Simulation summary

Within r²SCANh, alpha-O₃Rh₂ is found to have a calculated bandgap energy of 2.01 eV. Experimentally, it has an optical gap of 1.22 eV (corundum, 298 K, indirect, reflectance).
beta-NbPt₃ was studied in GGA-PBEsol, where its unit cell dimension a equals 4.871 Å, its lattice parameter b equals 5.538 Å, its cell parameter along the c axis equals 9.283 Å and its unit-cell angle β equals 100.70 deg. Measurements on it find b = 5.537 Å (on the paper's own axes).
Within PBE+D3, BaMn₂Sb₂ [I4/mmm, #139] (remark: D3 may have made this false; in its own antiferromagnetic order) is found to have a magnetization M of 0.00 Bohr magnetons per atom.
Within r²SCAN+D4, Nb₅Si₃ [I4/mcm, #140] is found to have a unit cell dimension a of 6.574 Å and a cell parameter along the c axis of 11.856 Å. Measurements on it find a = 6.57, c = 11.881 Å (tetragonal).